Computed values

ordered Ge0.25Si0.75 [C2/m], under 4 GPa by GW (G₀W₀@PBE) => calculated bandgap 0.93 eV
rhombohedral BaTiO3 by MACE-MPA-0+D3(BJ) (machine-learned potential) => formation energy from the elements -3.32 eV per atom [lab value: BaTiO3 (P4mm): formation enthalpy -1659.8 kJ/mol (298 K)]
In4PbTe3 [I4/mcm] by DFT (LDA) => formation energy from the elements -0.22 eV per atom
rutile TiO2 by Buckingham (force field) (remark: without LO-TO splitting) => highest phonon wavenumber at q = 0 (without LO–TO splitting) 870 1/cm [lab value: highest zone-centre phonon 826 cm⁻¹ (rutile, Raman)]
Ba2Ir2N3F3 [Fmm2] by DFT-PBE => DOS within ~0.2 eV of EF 0.389 states/eV per atom
LiAg2Cd [Fm-3m] by DFT-PBE (remark: without LO-TO splitting) => highest phonon wavenumber at q = 0 (without LO–TO splitting) 282 1/cm
InBAs2 [R3m] by DFT (LDA) => lowest zone-center optical phonon frequency (negative if imaginary) 57.11 1/cm
MgAl2ZrO6 [R32] by DFT-PBE => calculated bandgap 3.74 eV
Mo3WSe8 [Imm2] by r²SCAN+rVV10 (remark: doubtful: two programs disagree under rev-vdW-DF2) => hole effective mass mh* harmonically averaged over directions 0.914 m0
ScGaO3 [C2/m] by DFT-PBEsol => mean atomic volume 11.8 Å3/atom
PbCdH4 [P4/mmm], at 8 GPa by DFT-PBE => DOS within ~0.2 eV of EF 0.081 states/eV per atom
BaSrZr2S6 [P-6m2] by MACE-MPA-0 (machine-learned potential) (remark: without LO-TO splitting) => highest phonon wavenumber at q = 0 (without LO–TO splitting) 357 1/cm